Crystal  Space group  Case  observed  Theory  Remark  Volume [Å3/atom]
AlB2-type YB2  P6/mmm  +0.75% uniaxial strain along [1-100]  unstrained YB2 (P6/mmm): volume 12.12 Å³/atom (diffraction)  DFT (LDA)  -  12
BaO2  Cmmm  -  BaO2 (I4/mmm): volume 16.52 Å³/atom (diffraction)  MACE-MPA-0 (machine-learned potential)  doubtful: it relaxed to a cell whose proportions differ from the given one's by over 8%  19
Ti4CoAlN2  P-6m2  -1.5% uniaxial strain along [0001]  -  DFT-r2SCAN  -  12
Ni3Sn2Sb2  C2/m, #12  -3% uniaxial strain along [001]  -  DFT-r2SCAN  -  18
Si5C7  Amm2, #38  at 1 GPa  -  rev-vdW-DF2  -  13
MgCd2ZnTe4  Cm  -  -  DFT (LDA)  -  32
In3GaAl2N6  P3m1, #156  -2.4% biaxial strain in the (11-20) plane  -  DFT-PBEsol  -  13
NbZr3Si4  Pmmm  -  -  PET-OMat-S (machine-learned potential)  -  18